DFT results

Q: What does EAM (force field) give for Fe4CoPd2Ni (R3m, No. 160)?
A: The Hill-averaged shear modulus GH is 51.95 GPa, the Young's modulus (Voigt–Reuss–Hill average) is 141.4 GPa, the C11 is 275.4 GPa, the C12 is 127.9 GPa, the C13 is 102.7 GPa and the C33 is 309.6 GPa.

Q: What does MACE-MPA-0 (machine-learned potential) give for Hf2CGe (Imm2, No. 44)?
A: The lowest Γ-point phonon frequency excluding acoustic modes (imaginary reported as negative) is 76.67 cm⁻¹.

Task: estimate the PBE+D3(BJ) result for Ga4SeS3 (P3m1) (+1.2% biaxial strain in the (0001) plane).
Answer: volume 22.9 A^3/atom

Q: What does PET-OMAD-S (machine-learned potential) give for Ta2NbN3 (P-6m2, No. 187) (remark: without LO-TO splitting)?
A: The top zone-centre optical mode is 604 cm⁻¹.

Q: What does r2SCAN meta-GGA give for Ta2Br (C2/m, No. 12)?
A: The volume is 19.4 A^3/atom.

Task: estimate the PET-OMAD-S (machine-learned potential) result for KYAg8 (C2/m).
Answer: volume 21.0 A^3/atom

Task: estimate the DFT-LDA result for GeSc2Se2Te2 (Imm2, No. 44) (biaxial ε∥ = -1%, (001) plane).
Answer: strain along the (001) plane normal 0.223 %

Task: estimate the PBE+D3 result for MgZnO2 (P3m1) (+2% biaxial strain in the (10-10) plane, other dimensions held).
Answer: strain energy 7.620 meV per atom and mean in-plane stress σ∥ (positive = tensile) 4.633 GPa

Task: estimate the DFT (PBEsol) result for tetragonal Nb4N3 (biaxial ε∥ = +1%, (001) plane).
Answer: N(E) within ~0.2 eV of EF 0.412 states/eV per atom, strain energy 4.819 meV per atom and mean in-plane stress σ∥ (positive = tensile) 6.760 GPa

Q: What does DFT (PBE) give for VCo3 (I4/mmm)?
A: The total magnetic moment per atom is 0.56 Bohr magnetons per atom.

Task: estimate the RPBE result for NbCo2Ga (P4/mmm).
Answer: calculated energy band gap 0.00 eV

Task: estimate the DFT (PBE) result for Tl3Mg (P6_3/mmc, No. 194) ([11-20] axis strained uniaxially by -1.5%) (remark: doubtful).
Answer: N(E) within ~0.2 eV of EF 0.488 states/eV per atom

Q: What does r2SCAN meta-GGA give for LuAg2 (I4/mmm, No. 139) (remark: doubtful: it includes the strain energy of another functional's geometry)?
A: The E_f is -0.33 eV per atom.

Task: estimate the PET-OMat-S+D3(BJ) (machine-learned potential) result for anatase-type ZrO2 (I4_1/amd, No. 141).
Answer: volume 14.4 A^3/atom
As measured, ZrO2 (P21/c) has a volume of 11.88 Å³/atom (diffraction).

Q: What does DFT (PBE) give for Sn2GeSi3N8 (Pm, No. 6) (shear strain of +2.25% between the [010] and [100] directions)?
A: The mean nearest-neighbour distance is 1.799 Å, the shortest N–neighbor distance in the first coordination shell is 1.731 Å and the largest N–ligand distance in the first coordination shell is 2.058 Å.

Task: estimate the PW91 result for a sheet of BiI3.
Answer: CBM depth below vacuum 3.86 eV

Task: estimate the DFT (PBEsol) result for K2PdC2 (P-3m1).
Answer: volume 23.2 A^3/atom

Task: estimate the DFT (PBE) result for rhombohedral Sb (R-3m) (+1.5% biaxial strain in the (11-20) plane).
Answer: volume 32.8 A^3/atom
When unstrained Sb (R-3m) is measured, the volume is 29.96 Å³/atom (4 K, diffraction).

Q: What does PET-OMat-S (machine-learned potential) give for InAgB2C2 (P-3m1)?
A: The E_f is 0.36 eV per atom.

Task: estimate the MACE-MPA-0 (machine-learned potential) result for distorted inverse spinel LiCuVO4 (biaxial ε∥ = -4.5%, (010) plane).
Answer: volume 10.1 A^3/atom
As measured, unstrained LiCuVO4 (Imma) has a volume of 10.26 Å³/atom (diffraction).

Task: estimate the DFT (PBE) result for CdZnIn4O8 (F-43m, No. 216).
Answer: calculated Eg^dir 1.037 eV

Q: What does r²SCAN+D3(BJ) give for Zn2AsI (R3m, No. 160) (+2% equibiaxial strain in (0001), other strain components zero)?
A: The calculated energy band gap is 0.74 eV.

Q: What does DFT (PBE) give for TaMoN2 (P-6, No. 174)?
A: The density ρ is 11.27 g/cm3, the mean nearest-neighbour distance is 2.072 Å, the unit-cell edge length a is 5.190 Å, the unit-cell edge length c is 5.777 Å and the ⟨dNN⟩ (Mo site, 6-fold coordination) is 2.155 Å.

Task: estimate the DFT-LDA result for IrCo4Ni2 (Cm).
Answer: E_f 0.04 eV per atom